Calculated properties

[hybrid DFT (HSE06)] MgCd3Zn2S6 (space group P3m1): calculated smallest direct gap = 2.511 eV, hole mass (harmonic mean over directions) = 0.578 m_e
[HISS] C14H14N4O6 (space group #2), +1.5% strain applied along the [100] axis: calculated smallest direct gap = 4.309 eV
[HSEsol] YOH (space group #216), at the lattice parameters of LaOH: calculated smallest direct gap = 4.979 eV, hole mass (harmonic mean over directions) = 1.526 m_e
[hybrid DFT (HSE06)] PNO (space group I212121): calculated smallest direct gap = 7.211 eV, hole mass (harmonic mean over directions) = 2.052 m_e, shear modulus (Hill average) = 59.00 GPa, Young's modulus (Hill average) = 130.3 GPa, Poisson's ratio (Hill average) = 0.104, longitudinal speed of sound in a polycrystal = 7.077 km/s
[r2SCANh] MgSnPBi (space group #24): calculated smallest direct gap = 0.665 eV
[hybrid DFT (HSE06)] Na8Ba2Bi3Sb (space group Pm): calculated smallest direct gap = 0.811 eV
[evGW0@r2SCAN] kyanite (Al2SiO5), +1.5% strain applied along the [010] axis: calculated smallest direct gap = 9.097 eV [measured: unstrained Al2SiO5 (kyanite, P-1): band gap = 9.4 eV (300 K, normal-incidence specular reflectance)]
[DFT (PBEsol)] LaYTa2O8 (space group #5), ε_biax = +2% in the (001) plane, all other strains zero: calculated smallest direct gap = 4.110 eV
[HSE06@PBE] ordered MgSi0.5Ge0.5O3 (space group #1): calculated smallest direct gap = 2.514 eV
[HSEsol] Ga3Al5PAs7 (space group Pm), +0.8% uniaxial strain along [001]: calculated smallest direct gap = 1.815 eV
[DD-r2SCANH] rhombohedral BiAlO3 (space group R3c), +1% biaxial strain in the (11-20) plane, other dimensions held: calculated smallest direct gap = 4.901 eV
[DFT (PBEsol)] BaAt2 (space group #164): calculated smallest direct gap = 2.880 eV
[DFT (LDA)] Tl2SeCl4Br2 (space group #139): calculated smallest direct gap = 2.431 eV
[B1WC] Ag4HgGe2Te7 (space group Cc): calculated smallest direct gap = 0.626 eV
[hybrid DFT (HSE06)] Lu2CS (space group #166) (remark: doubtful): calculated smallest direct gap = 0.829 eV
[DFT (PBEsol)] Mg2ZrPbO6 (space group #146), biaxially strained by +3% in the (0001) plane: calculated smallest direct gap = 2.017 eV
[DFT (r2SCAN)] TlPtPO6 (space group #149), at the lattice parameters of TlPtAsO6: calculated smallest direct gap = 0.685 eV
[hybrid DFT (HSE06)] Ag2ZnSnS3Te (space group Cm), +1.5% shear strain between [100] and [010]: calculated smallest direct gap = 0.962 eV, energy relative to the unstrained cell = 0.264 meV/atom, shear stress = 0.136 GPa
[hybrid DFT (HSE06)] Cd3ZnS3Te (space group P3m1), -2% uniaxial strain along [11-20]: calculated smallest direct gap = 0.510 eV
[PBE0@PBE] ZrPtS4 (space group #10): calculated smallest direct gap = 2.486 eV
[B1WC] InGaAl2BSb5 (space group Cm): calculated smallest direct gap = 0.823 eV
[HSE06+D3] CdI2-type tin(IV) selenide: calculated smallest direct gap = 1.915 eV, hole mass (harmonic mean over directions) = 0.419 m_e [measured: smallest direct gap = 1.62 eV (CdI2 type, single crystal, 300 K, forbidden direct transitions, optical absorption edge)]
[M05-2X] MgAgAlTe3 (space group #8): calculated smallest direct gap = 4.036 eV
[hybrid DFT (HSE06)] MgCdZn4Se6 (space group #8): calculated smallest direct gap = 2.392 eV
[hybrid DFT (HSE06)] ordered Ga0.2Al0.8Sb0.4As0.6 (space group #119): calculated smallest direct gap = 1.408 eV, shear modulus (Hill average) = 39.67 GPa, Young's modulus (Hill average) = 99.12 GPa, elastic constant C11 = 126.4 GPa, elastic constant C12 = 24.41 GPa, elastic constant C13 = 47.66 GPa
[hybrid DFT (HSE06)] InSiO3 (space group #162), -2% strain applied along the [1-100] axis: calculated smallest direct gap = 3.616 eV, hole mass (harmonic mean over directions) = 0.957 m_e, energy relative to the unstrained cell = 3.632 meV/atom, uniaxial stress, positive in tension = -4.162 GPa
[hybrid DFT (HSE06)] cubic perovskite potassium magnesium chloride: calculated smallest direct gap = 6.212 eV, shear modulus (Hill average) = 19.66 GPa, Young's modulus (Hill average) = 49.42 GPa, elastic constant C11 = 61.72 GPa, elastic constant C12 = 20.01 GPa, elastic constant C44 = 18.90 GPa
[DFT (PBEsol)] cubic calcium metasilicate perovskite, biaxially strained by -2.25% in the (001) plane: calculated smallest direct gap = 5.476 eV
[DFT (PBEsol)] MgZrCoIn (space group #216): calculated smallest direct gap = 1.030 eV
[hybrid DFT (HSE06)] ordered In0.2Al0.8Sb0.8As0.2 (space group #82): calculated smallest direct gap = 1.863 eV, hole mass (harmonic mean over directions) = 0.194 m_e
[DSH] molybdenum ditelluride (MoTe2) (space group #187), pressurized to 2 GPa: calculated smallest direct gap = 1.462 eV, median energy of the optical transitions = 3.708 eV [measured: MoTe2 (P63/mmc) at ambient pressure: smallest direct gap = 1.03 eV (room-temperature photoluminescence)]
[CAM-B3LYP] Ga2TeSe4 (space group I4/m), +2% uniaxial strain along [001], other dimensions held: calculated smallest direct gap = 5.011 eV, energy relative to the unstrained cell = 2.447 meV/atom, uniaxial stress, positive in tension = 1.554 GPa